1. tetragonal ordered Sn0.25Ge0.5Si0.25Se2 in P-4, tetragonal: PBEsol+D3 (remark: doubtful: it includes the strain energy of another functional's geometry) formation enthalpy -0.26 eV per atom
2. monoclinic ordered PbS0.75Te0.25 in C2/m, monoclinic, +1.5% uniaxial strain along [100]: LDA (VWN) calculated energy band gap 0.34 eV
3. tetragonal Al1 C1 Co1 Ni2 in P4/mmm, tetragonal: r2SCAN meta-GGA magnetic moment per atom 0.26 μ_B/atom
4. tetragonal Ag3 Hf1 Na1 S4 in P-42m, tetragonal: PET-MAD-S 1.6 (machine-learned potential) configurational energy (P-43m ordering taken as zero) 133.7 meV atom⁻¹
5. trigonal Au1 Co1 Cu4 Sn6 in P-3m1, trigonal, at 20 GPa: M06-SX calculated energy band gap 0.00 eV
6. K2BiSbO4 in C2: r2SCAN meta-GGA static dielectric constant 11.4
7. cubic Mn1 O8 Zn6 in Fm-3m, cubic: r2SCAN meta-GGA hole effective mass m_h* harmonically averaged over directions 0.868 mₑ, largest single-site spin moment (m_max) 2.888 μB
8. orthorhombic Mn1 Sn6 in Cmcm, orthorhombic, at 4 GPa: r2SCAN meta-GGA cell parameter a 8.859 angstrom, b-axis length 6.600 angstrom, c-axis length 11.41 angstrom, ρ 7.637 g/cm³, mean nearest-neighbor separation 2.852 angstrom, shortest center-to-vertex distance in the Mn coordination polyhedron 2.769 angstrom
9. cubic Li1 Mg1 Pt1 Sb1 in F-43m, cubic: MACE-MPA-0 (machine-learned potential) aggregate compressional wave velocity V_P 3.649 km/s, polycrystalline shear wave velocity 1.671 km/s, Debye temperature Θ_D from the average sound velocity 216.1 K
10. orthorhombic Ge1 Mo1 V2 in Ama2, orthorhombic: SevenNet-0 (machine-learned potential) bulk modulus B_0 197 GPa
11. LaIrGaSi in Cmcm: MACE-MPA-0 (machine-learned potential) modulus of rigidity (Hill average) 25.29 GPa, Hill Young's modulus E_H 69.05 GPa, ν_H 0.365, aggregate compressional wave velocity V_P 3.719 km/s, polycrystalline shear wave velocity 1.714 km/s, Debye temperature Θ_D from the average sound velocity 209.4 K
12. perovskite MgGeO3 in Pnma, orthorhombic: rev-vdW-DF2 volume 9.4 Å^3/atom; vs experimental value: MgGeO3 (C2/c): volume = 10.88 Å³/atom (293 K, diffraction)
13. monoclinic Cl3 Cs1 I1 In2 Tl1 in Pm, monoclinic: PET-OMat-S (machine-learned potential) (remark: doubtful: it relaxed to a cell whose proportions differ from the given one's by over 8%) modulus of rigidity (Hill average) 3.53 GPa, Hill Young's modulus E_H 9.27 GPa, ν_H 0.315, aggregate compressional wave velocity V_P 1.804 km/s, polycrystalline shear wave velocity 0.939 km/s, Debye temperature Θ_D from the average sound velocity 90.34 K
14. SnCd5SeTe5 in Pm, on the lattice of SnGe5SeTe5: GGA-PBEsol electronic density of states near the Fermi level (within about 0.4 eV) 0.257 states/eV per atom
15. RuIr6Ni in P4/mmm: GGA-PBEsol volume 13.6 Å^3/atom
16. SrGaAlSe4 in P4/nbm: LAK (remark: doubtful: it includes the strain energy of another functional's geometry) formation enthalpy -1.31 eV per atom
17. orthorhombic H1 Ni1 Te2 in Pmn2_1, orthorhombic: rev-vdW-DF2 electronic density of states near the Fermi level (within about 0.2 eV) 0.347 states/eV per atom
18. rhombohedral Al1 Na1 S2 in R-3m, rhombohedral: PET-OMat-S (machine-learned potential) volume 21.8 Å^3/atom
19. rhombohedral F1 N1 Th1 in R-3m, rhombohedral: HSE06 hybrid DFT formation enthalpy -2.99 eV per atom
20. tetragonal As1 Ba2 Cd2 F2 Sb1 in P4mm, tetragonal: PET-MAD-S 1.6 (machine-learned potential) elastic stiffness c44 26.74 GPa, ν_H 0.273, aggregate compressional wave velocity V_P 3.495 km/s, polycrystalline shear wave velocity 1.954 km/s, Debye temperature Θ_D from the average sound velocity 222.3 K
21. trigonal As1 Ca1 Cd2 Sb1 in P3m1, trigonal: r²SCANh calculated energy band gap 0.59 eV
22. triclinic Hf1 Pd1 S6 Zr1 in P1, triclinic, -2% biaxial strain in the (010) plane: r2SCAN meta-GGA CBM effective mass 0.70 mₑ
23. Rh2Co8Ni in C2/m: HSE06 hybrid DFT electronic density of states near the Fermi level (within about 0.4 eV) 0.384 states/eV per atom, spin polarization near E_F -44.25 %, largest single-site spin moment (m_max) 2.174 μB
24. hexagonal Ge1 La1 Zn1 in P6_3/mmc, hexagonal: HSE06 hybrid DFT electronic density of states near the Fermi level (within about 0.2 eV) 0.566 states/eV per atom, modulus of rigidity (Hill average) 58.62 GPa, Hill Young's modulus E_H 139.5 GPa, elastic stiffness c11 170.4 GPa, elastic stiffness c12 40.77 GPa, elastic stiffness c13 37.63 GPa
25. GaAl3P4 in Pmm2, +1.5% biaxial strain in the (100) plane, other dimensions held: DD-RSH-CAM calculated energy band gap 2.30 eV
26. trigonal Al1 Ni4 Zn1 Zr2 in P-3m1, trigonal: SevenNet-0 (machine-learned potential) bulk modulus B_0 152 GPa
27. monoclinic C6H4ClNO in P2_1, monoclinic: rVV10 (remark: doubtful) CBM effective mass 2.58 mₑ
28. Ba2PdNiSb2 in P-6m2: HISS (remark: doubtful: the run may have ended in a false, metastable or unconverged electronic or spin state) magnetic moment per atom 0.06 μ_B/atom
29. trigonal Hf2 S6 Ti1 in P-31m, trigonal: DFT-LDA (remark: doubtful: it includes the strain energy of another functional's geometry) formation enthalpy -1.60 eV per atom
30. monoclinic ordered Mg0.25Hg0.25Zn0.5S0.75Se0.25 in Cm, monoclinic: HSE06 hybrid DFT calculated smallest direct gap 2.125 eV, hole effective mass m_h* harmonically averaged over directions 0.418 mₑ
31. Cs4WO5 in I4: SevenNet-l3i5 (machine-learned potential) volume 25.1 Å^3/atom
32. tetragonal Al1 K1 Se2 in I-42d, tetragonal, at 8 GPa: MN15 calculated energy band gap 5.19 eV